Simulation summary

Crystal & Symmetry & System & Method & Remark & Result & measured \\
\hline
C16H22O8 & P-1, #2 & P = 2 GPa & GAM & - & hole mass (harmonic mean over directions) 2.283 m_e & - \\
CaPbY4O8 & F-43m, #216 & - & DFT-LDA & - & volume 16 Å³/atom & - \\
Rb2LaSbTe3S & Pm, #6 & - & DFT (PBEsol) & - & volume 36 Å³/atom & - \\
Cr3GaC2 & P6_3/mmc, #194 & - & HSEsol & - & density of states within about 0.4 eV of the Fermi level 0.414 states/eV per atom; spin polarisation near the Fermi level 48.68 %; largest spin moment on one atom 2.183 μB & - \\
RbFeGaF6 & P312 & +2.4% shear strain between [0001] and [1-100] & LDA+U & - & largest spin moment on one atom 3.783 μB & - \\
InGaSTe & R3m & - & rev-vdW-DF2 & - & volume 29 Å³/atom & - \\
Pb4SSeTe2 & Imma & +4.5% shear strain between [010] and [001] & DFT (r2SCAN) & - & mean distance to the nearest neighbour 3.097 Å; shortest distance from S to its first shell of neighbours 3.041 Å; longest distance from S to its first shell of neighbours 3.055 Å & - \\
MgVN2 & R-3m, #166 & FM & DFT (PBEsol) & - & volume 9 Å³/atom & - \\
BaCu2SiSe4 & I222, #23 & +1.6% strain along [100], no Poisson relaxation & hybrid DFT (HSE06) & - & computed band gap 1.8 eV & unstrained BaCu2SiSe4 (P3221): band gap 2.62 eV (powder) \\
ordered Rb1.5K0.5SrPb & Pm, #6 & - & AM05 & - & volume 51 Å³/atom & - \\
SrCaCu4O4 & I-4m2 & +6.75% shear strain between [100] and [001] & mBJ & doubtful: the cells may differ in a second way, such as a distortion that only some of them made, so their differences needn't come from the stated change & hole mass (harmonic mean over directions) 4.629 m_e & - \\
TaNbReS6 & Cm, #8 & - & r²SCAN+D3(BJ) & - & density 6.267 g/cm³; mean distance to the nearest neighbour 2.404 Å; lattice constant a 12.38 Å; lattice constant b 3.326 Å; lattice constant c 9.699 Å; β of the conventional cell 120.0 ° & - \\
La6As2P3Te & C2/m & - & DFT (PBEsol) & - & density of states within about 0.4 eV of the Fermi level 0.241 states/eV per atom; shear modulus (Hill average) 42.67 GPa; Young's modulus (Hill average) 107.4 GPa; Poisson's ratio (Hill average) 0.258; longitudinal speed of sound in a polycrystal 4.708 km/s; transverse speed of sound in a polycrystal 2.689 km/s & - \\
HfPd2In & P4/mmm, #123 & - & SCAN & - & volume 17 Å³/atom & - \\
NbVSi3C5 & P3m1, #156 & - & SevenNet-l3i5 (machine-learned potential) & - & lowest optical phonon at the zone centre (negative if imaginary) 65.74 cm⁻¹ & - \\
Sc6WO12 & R-3, #148 & uniaxial strain ∥ [1-100]: -1% & DFT (r2SCAN) & doubtful & electron effective mass 4.43 m_e & - \\